Ba2TaS2Se2 in #139, neutral vacancy on the Se sublattice, 35-atom supercell / hybrid DFT (HSE06) / density of states within about 0.4 eV of the Fermi energy: 0.366 states/eV per atom
Cu8Li5Zn in #12 / hybrid DFT (HSE06) / density of states within about 0.4 eV of the Fermi energy: 0.236 states/eV per atom
La2Ru2GeSi in P4mm, Al substituting for Si, 1 in 4 / DFT (r2SCAN) / density of states within about 0.4 eV of the Fermi energy: 0.677 states/eV per atom
HfTi3C2N2 in Pmmm / DFT (r2SCAN) / density of states within about 0.4 eV of the Fermi energy: 0.278 states/eV per atom
La3TiAlS7 in #173, Br substituting for S (site 3 of 3), 1 of 14 replaced / DFT (PBEsol) / density of states within about 0.4 eV of the Fermi energy: 0.289 states/eV per atom / total magnetic moment per cell: 4.418 μB / largest single-site spin moment (m_max): 1.151 μB
TiNb2Cu in #99 / DFT (r2SCAN) / density of states within about 0.4 eV of the Fermi energy: 0.978 states/eV per atom
cubic perovskite BaMoO3 in #221, Ce substituting for Ba, x_Ce = 25% / PBEsol+SOC / density of states within about 0.4 eV of the Fermi energy: 0.725 states/eV per atom / largest single-site spin moment (m_max): 0.893 μB / maximum absolute local orbital moment: 0.933 μB
Zr3SSe3Te2 in #156 / DFT-LDA / density of states within about 0.4 eV of the Fermi energy: 0.267 states/eV per atom
Ti3AuC in #63, neutral Ti antisite on the Au site, 30-atom supercell / HSEsol / density of states within about 0.4 eV of the Fermi energy: 0.543 states/eV per atom
Co3PdN in Pm-3m / vdW-DF-cx / density of states within about 0.4 eV of the Fermi energy: 1.168 states/eV per atom / degree of spin polarisation around EF: -58.60 % / largest single-site spin moment (m_max): 1.524 μB [experimental value: Co3PdN (Pm-3m): ordered moment = 1.2 μB (film, for Co, magnetometry)]
ZrPtZn in P-62m / BEEF-vdW / density of states within about 0.4 eV of the Fermi energy: 0.664 states/eV per atom
Y2Cu4AlGe3 in C222 / v2-sregTM / density of states within about 0.4 eV of the Fermi energy: 0.317 states/eV per atom
gamma-molybdenum monocarbide in #187, Pd substituting for Mo, 1 of 18 replaced / r2SCAN+SOC / density of states within about 0.4 eV of the Fermi energy: 0.273 states/eV per atom
L10 AuCu / r2SCAN+SOC / density of states within about 0.4 eV of the Fermi energy: 0.297 states/eV per atom
Sc3HfO6 in #11 / DFT (r2SCAN) / density of states within about 0.4 eV of the Fermi energy: 0.154 states/eV per atom / shear modulus (VRH average): 94.58 GPa / VRH-averaged elastic modulus E: 245.7 GPa / Hill-averaged Poisson ratio: 0.299 / aggregate compressional wave velocity VP: 7.299 km s⁻¹ / transverse wave speed cT in a polycrystalline solid: 3.910 km s⁻¹
Cr3Si in Pm-3n / DFT (PBEsol) / density of states within about 0.4 eV of the Fermi energy: 0.679 states/eV per atom
Sr2RuGa3 in #194, neutral vacancy on the Ru sublattice, 36-atom supercell / DFT (r2SCAN) / density of states within about 0.4 eV of the Fermi energy: 0.588 states/eV per atom
Ca8As5P in #82 / DFT-LDA / density of states within about 0.4 eV of the Fermi energy: 0.672 states/eV per atom
Zr3CoAl3Sn2 in #157, neutral vacancy on the Al sublattice, 27-atom supercell / TASK / density of states within about 0.4 eV of the Fermi energy: 0.461 states/eV per atom / degree of spin polarisation around EF: 12.17 % / total magnetic moment per cell: 4.269 μB / largest single-site spin moment (m_max): 1.167 μB
NiGaSn in #216 / DFT (PBEsol) / density of states within about 0.4 eV of the Fermi energy: 0.355 states/eV per atom
HfTi3Mo4C8 in #10, neutral Hf antisite on the Ti site (site 2 of 2), 32-atom supercell / hybrid DFT (HSE06) / density of states within about 0.4 eV of the Fermi energy: 0.247 states/eV per atom
Mn2PtNi9 in #65, neutral vacancy on the Ni sublattice (site 4 of 4), 24-atom supercell / DFT (r2SCAN) / density of states within about 0.4 eV of the Fermi energy: 0.824 states/eV per atom / degree of spin polarisation around EF: -50.12 % / total magnetic moment per cell: 27.28 μB / largest single-site spin moment (m_max): 3.715 μB
Hf5AlSn2 in #15, Ta substituting for Hf (15-fold site), 1 of 20 replaced / DFT (PBEsol) / density of states within about 0.4 eV of the Fermi energy: 0.798 states/eV per atom
Hf5Si3 in P63/mcm, Au substituting for Hf (8-fold site), 1 in 20 / DFT (r2SCAN) / density of states within about 0.4 eV of the Fermi energy: 0.485 states/eV per atom